According to PET-OMat-S (machine-learned potential), RhPt2NiAl4 [Cmmm] has a Hill shear modulus of 51.28 GPa, a VRH Young's modulus of 140.3 GPa, a Poisson's ratio (Hill) of 0.368, a longitudinal sound speed in the polycrystalline material of 4.962 km/s, a transverse wave speed c_T in a polycrystalline solid of 2.269 km/s and a Debye temperature from elastic wave velocities of 317.8 K.

At the PBEsol level, TiRu2PtAl2 [Cmmm] shows a Hill shear modulus of 117.7 GPa, a VRH Young's modulus of 300.4 GPa, a Poisson's ratio (Hill) of 0.276, a longitudinal sound speed in the polycrystalline material of 6.157 km/s, a transverse wave speed c_T in a polycrystalline solid of 3.426 km/s and a Debye temperature from elastic wave velocities of 473.9 K.

At the PBEsol level, BaBe2PAs [I4mm] shows a Hill shear modulus of 45.23 GPa, a VRH Young's modulus of 111.1 GPa, a second-order elastic constant C11 of 148.9 GPa, a second-order elastic constant C12 of 20.96 GPa, a second-order elastic constant C13 of 40.93 GPa and a second-order elastic constant C33 of 112.1 GPa.

According to PET-OMat-S (machine-learned potential), CaNi2Si [Pmmn] has a Hill shear modulus of 29.93 GPa, a VRH Young's modulus of 78.82 GPa, a Poisson's ratio (Hill) of 0.317, a longitudinal sound speed in the polycrystalline material of 4.951 km/s, a transverse wave speed c_T in a polycrystalline solid of 2.565 km/s and a Debye temperature from elastic wave velocities of 332.9 K.

At the PET-OMat-S (machine-learned potential) level, Ru4Al3Ge [P4/mmm] shows a Hill shear modulus of 91.49 GPa, a VRH Young's modulus of 237.9 GPa, a second-order elastic constant C11 of 317.6 GPa, a second-order elastic constant C12 of 140.8 GPa, a second-order elastic constant C13 of 138.5 GPa and a second-order elastic constant C33 of 314.8 GPa.

At the PBEsol level, ScIn3Te6 [R3] shows a Hill shear modulus of 11.64 GPa, a VRH Young's modulus of 32.36 GPa, a second-order elastic constant C11 of 71.71 GPa, a second-order elastic constant C12 of 45.27 GPa, a second-order elastic constant C13 of 36.42 GPa and a second-order elastic constant C33 of 65.57 GPa.

According to PBEsol, Sr2TaNbO7 [Cm] has a Hill shear modulus of 24.63 GPa, a VRH Young's modulus of 67.47 GPa, a Γ-point frequency of the computational cell's topmost phonon branch of 863.3 1/cm, a formation energy referenced to the C2/m phases of Sr2Nb2O7 and Sr2Ta2O7 of 0.094 meV atom⁻¹, a Poisson's ratio (Hill) of 0.370 and a longitudinal sound speed in the polycrystalline material of 4.976 km/s.

According to MACE-MPA-0 (machine-learned potential), VPtGa [P-62m] has a Hill shear modulus of 55.54 GPa, a VRH Young's modulus of 147.7 GPa, a second-order elastic constant C11 of 256.7 GPa, a second-order elastic constant C12 of 155.8 GPa, a second-order elastic constant C13 of 88.69 GPa and a second-order elastic constant C33 of 176.3 GPa.

According to MACE-MPA-0 (machine-learned potential), Hf2RhCu3 [P4mm] has a Hill shear modulus of 52.63 GPa, a VRH Young's modulus of 139.3 GPa, a second-order elastic constant C11 of 164.5 GPa, a second-order elastic constant C12 of 128.1 GPa, a second-order elastic constant C13 of 89.99 GPa and a second-order elastic constant C33 of 239.7 GPa.

According to PET-OMAD-S (machine-learned potential), ScAu2Ga [Fm-3m] has a Hill shear modulus of 14.86 GPa, a VRH Young's modulus of 42.72 GPa, a second-order elastic constant C11 of 119.7 GPa, a second-order elastic constant C12 of 110.6 GPa, a second-order elastic constant C44 of 30.95 GPa and a Poisson's ratio (Hill) of 0.437.

According to PET-OMAD-S (machine-learned potential), SrCaAg2 [P4/mmm] has a Hill shear modulus of 17.86 GPa, a VRH Young's modulus of 45.75 GPa, a second-order elastic constant C11 of 54.03 GPa, a second-order elastic constant C12 of 23.80 GPa, a second-order elastic constant C13 of 25.01 GPa and a second-order elastic constant C33 of 57.50 GPa.

According to MACE-MPA-0 (machine-learned potential), TiMg2 [P6/mmm] has a Hill shear modulus of 36.64 GPa, a VRH Young's modulus of 93.14 GPa, a second-order elastic constant C11 of 135.2 GPa, a second-order elastic constant C12 of 50.94 GPa, a second-order elastic constant C13 of 33.54 GPa and a second-order elastic constant C33 of 110.2 GPa.

At the PET-MAD-S 1.6 (machine-learned potential) level, Al2SeS [Pmn21] shows a Hill shear modulus of 18.35 GPa, a VRH Young's modulus of 47.09 GPa, a Poisson's ratio (Hill) of 0.283, a longitudinal sound speed in the polycrystalline material of 4.657 km/s, a transverse wave speed c_T in a polycrystalline solid of 2.561 km/s and a Debye temperature from elastic wave velocities of 292.7 K.

According to PET-OMat-S (machine-learned potential), RbMgAsBrCl5 [P1] has a Hill shear modulus of 6.57 GPa, a VRH Young's modulus of 17.22 GPa, a Γ-point frequency of the computational cell's topmost phonon branch of 297.4 1/cm, a formation energy referenced to the P312 phases of RbMgAsCl6 and RbMgAsBr6 of -0.496 meV atom⁻¹, a Poisson's ratio (Hill) of 0.311 and a longitudinal sound speed in the polycrystalline material of 3.055 km/s.

According to SevenNet-0+D3(BJ) (machine-learned potential), GeSbSe3 [R-3] has a Hill shear modulus of 9.76 GPa, a VRH Young's modulus of 25.48 GPa, a second-order elastic constant C11 of 53.16 GPa, a second-order elastic constant C12 of 24.50 GPa, a second-order elastic constant C13 of 14.40 GPa and a second-order elastic constant C33 of 18.76 GPa.

At the PBEsol level, CaRh3InGe [P-6m2] shows a Hill shear modulus of 51.69 GPa, a VRH Young's modulus of 137.1 GPa, a second-order elastic constant C11 of 164.0 GPa, a second-order elastic constant C12 of 87.49 GPa, a second-order elastic constant C13 of 115.0 GPa and a second-order elastic constant C33 of 273.1 GPa.

According to PET-OMAD-S (machine-learned potential), VWN2 [Pmm2] has a Hill shear modulus of 185.2 GPa, a VRH Young's modulus of 469.9 GPa, a Poisson's ratio (Hill) of 0.269, a longitudinal sound speed in the polycrystalline material of 7.056 km/s, a transverse wave speed c_T in a polycrystalline solid of 3.969 km/s and a Debye temperature from elastic wave velocities of 625.6 K.

According to SevenNet-l3i5 (machine-learned potential), Sr2NaO2Br [R-3m] has a Hill shear modulus of 9.76 GPa, a VRH Young's modulus of 27.15 GPa, a second-order elastic constant C11 of 73.43 GPa, a second-order elastic constant C12 of 30.99 GPa, a second-order elastic constant C13 of 19.54 GPa and a second-order elastic constant C33 of 87.56 GPa.

According to PBEsol, BaMgBiF [P4/nmm] has a Hill shear modulus of 23.72 GPa, a VRH Young's modulus of 59.36 GPa, a second-order elastic constant C11 of 84.52 GPa, a second-order elastic constant C12 of 18.55 GPa and a second-order elastic constant C13 of 29.29 GPa.

According to PET-OMAD-S (machine-learned potential), ZrSiC2 [Pmn21] has a Hill shear modulus of 136.8 GPa, a VRH Young's modulus of 334.3 GPa, a Poisson's ratio (Hill) of 0.222, a longitudinal sound speed in the polycrystalline material of 8.613 km/s, a transverse wave speed c_T in a polycrystalline solid of 5.147 km/s and a Debye temperature from elastic wave velocities of 750.8 K.

According to PET-MAD-S 1.6 (machine-learned potential), NaGaIn2I6 [R-3] has a Hill shear modulus of 3.02 GPa, a VRH Young's modulus of 8.40 GPa, a second-order elastic constant C11 of 18.33 GPa, a second-order elastic constant C12 of 12.75 GPa, a second-order elastic constant C13 of 10.20 GPa and a second-order elastic constant C33 of 14.75 GPa.

According to PET-MAD-S 1.6 (machine-learned potential), SrCaCl4 [P4/nmm] (superlattice with a 2 + 2 repeat) has a Hill shear modulus of 13.15 GPa, a VRH Young's modulus of 35.73 GPa, a Poisson's ratio (Hill) of 0.359, a longitudinal sound speed in the polycrystalline material of 4.624 km/s, a transverse wave speed c_T in a polycrystalline solid of 2.171 km/s and a Debye temperature from elastic wave velocities of 243.3 K.

At the PET-OMat-S (machine-learned potential) level, NbRu4Mo [P-6m2] shows a Hill shear modulus of 98.06 GPa, a VRH Young's modulus of 261.4 GPa, a Poisson's ratio (Hill) of 0.333, a longitudinal sound speed in the polycrystalline material of 5.977 km/s, a transverse wave speed c_T in a polycrystalline solid of 2.992 km/s and a Debye temperature from elastic wave velocities of 405.3 K.

At the PET-OMat-S (machine-learned potential) level, In2GaP2Bi [Cm] shows a Hill shear modulus of 22.41 GPa, a VRH Young's modulus of 58.20 GPa, a Poisson's ratio (Hill) of 0.299, a longitudinal sound speed in the polycrystalline material of 3.736 km/s, a transverse wave speed c_T in a polycrystalline solid of 2.001 km/s and a Debye temperature from elastic wave velocities of 218.6 K.

According to PET-OMAD-S (machine-learned potential), Li2MgGa [Fm-3m] has a Hill shear modulus of 19.67 GPa, a VRH Young's modulus of 49.38 GPa, a second-order elastic constant C11 of 41.35 GPa, a second-order elastic constant C12 of 29.80 GPa, a second-order elastic constant C44 of 41.77 GPa and a Poisson's ratio (Hill) of 0.255.

According to SevenNet-0 (machine-learned potential), MnRh2 [C2/m] (remark: not the ground state) has a Hill shear modulus of 43.63 GPa, a VRH Young's modulus of 120.8 GPa, a Poisson's ratio (Hill) of 0.384, a longitudinal sound speed in the polycrystalline material of 4.713 km/s, a transverse wave speed c_T in a polycrystalline solid of 2.043 km/s and a Debye temperature from elastic wave velocities of 286.4 K.

At the PBEsol level, TaRh3Zn2 [P4/mmm] shows a Hill shear modulus of 70.02 GPa, a VRH Young's modulus of 188.8 GPa, a second-order elastic constant C11 of 254.8 GPa, a second-order elastic constant C12 of 198.3 GPa, a second-order elastic constant C13 of 164.9 GPa and a second-order elastic constant C33 of 300.6 GPa.

According to PET-OMAD-S (machine-learned potential), Ca4PTe2Cl [I4/mmm] has a Hill shear modulus of 23.65 GPa, a VRH Young's modulus of 58.46 GPa, a second-order elastic constant C11 of 97.63 GPa, a second-order elastic constant C12 of 15.02 GPa, a second-order elastic constant C13 of 17.26 GPa and a second-order elastic constant C33 of 51.37 GPa.

According to LDA, HgAs2 [P-3m1] has a Hill shear modulus of 19.66 GPa, a VRH Young's modulus of 52.25 GPa, a second-order elastic constant C11 of 102.8 GPa, a second-order elastic constant C12 of 27.42 GPa, a second-order elastic constant C13 of 39.79 GPa and a second-order elastic constant C33 of 54.35 GPa.

According to PBEsol, Sr3CaSiGeO8 [C2] has a Hill shear modulus of 31.90 GPa, a VRH Young's modulus of 85.44 GPa, a Γ-point frequency of the computational cell's topmost phonon branch of 866.9 1/cm, a formation energy referenced to the F222 phases of Sr4SiGeO8 and Ca4SiGeO8 of 8.429 meV atom⁻¹, a Poisson's ratio (Hill) of 0.339 and a longitudinal sound speed in the polycrystalline material of 5.559 km/s.

At the GFN1-xTB (tight binding) level, Ti3NbC4 [R-3m] shows a Hill shear modulus of 146.7 GPa, a VRH Young's modulus of 371.4 GPa, a second-order elastic constant C11 of 464.1 GPa, a second-order elastic constant C12 of 160.7 GPa, a second-order elastic constant C13 of 178.1 GPa and a second-order elastic constant C33 of 419.6 GPa. Experimentally, Ti0.75Nb0.25C (alloy, Fm-3m) has a Young's modulus of 497 GPa (nanoindentation).

According to MACE-MPA-0 (machine-learned potential), Sc4Co [I4/m] has a Hill shear modulus of 20.84 GPa, a VRH Young's modulus of 55.65 GPa, a second-order elastic constant C11 of 80.58 GPa, a second-order elastic constant C12 of 43.97 GPa, a second-order elastic constant C13 of 38.77 GPa and a second-order elastic constant C33 of 102.9 GPa.